Calculated properties

## Co1 Ni1 in P4/mmm, -0.75% biaxial strain in the (001) plane
LDA results
near-Fermi-level density of states (DOS, window half-width ≈ 0.2 eV): 1.214 states/eV per atom
spin polarisation of the electronic states near the Fermi level: -68.78 %
maximum spin magnetic moment on a single atom: 1.590 Bohr magnetons
experiment: unstrained Co1 Ni1 (alloy, Fm-3m): ordered moment 1.8 μB (for Co, neutron diffuse scattering)

## Al1 In2 Sb3 in P3m1
PBE results
volume: 34.3 Å³/atom

## H2 Sr1 in Fm-3m
PBE results
volume: 16.8 Å³/atom
experiment: H2 Sr1 (Pnma): volume 14.93 Å³/atom (293 K, diffraction)

## Sc2InAlN4 in R3m, R3m order with 30% unlike pairs
PET-MAD-S 1.6 (machine-learned potential) results
shear modulus (VRH average): 135.8 GPa
VRH Young's modulus: 335.8 GPa
highest phonon frequency at q = 0 for the cell used in the calculation: 726.0 cm-1
total energy with respect to the R-3m configuration with 40% unlike-atom pairs: -0.229 meV/atom
ν_H: 0.236
polycrystalline P-wave velocity: 8.452 km s⁻¹

## Cl3 Cs2 Hf1 I3 in R3m
SevenNet-l3i5+D3(BJ) (machine-learned potential) results
K_0: 11 GPa

## Se2 Ta1 in P63/mmc, -0.75% biaxial strain in the (0001) plane
LDA results
near-Fermi-level density of states (DOS, window half-width ≈ 0.2 eV): 0.834 states/eV per atom

## Ca4 Mn3 O10 in I4/mmm
PBE+U results
volume: 11.3 Å³/atom

## Co1 Fe1 in Amm2
MACE-MPA-0 (machine-learned potential) results
formation energy: 0.00 eV per atom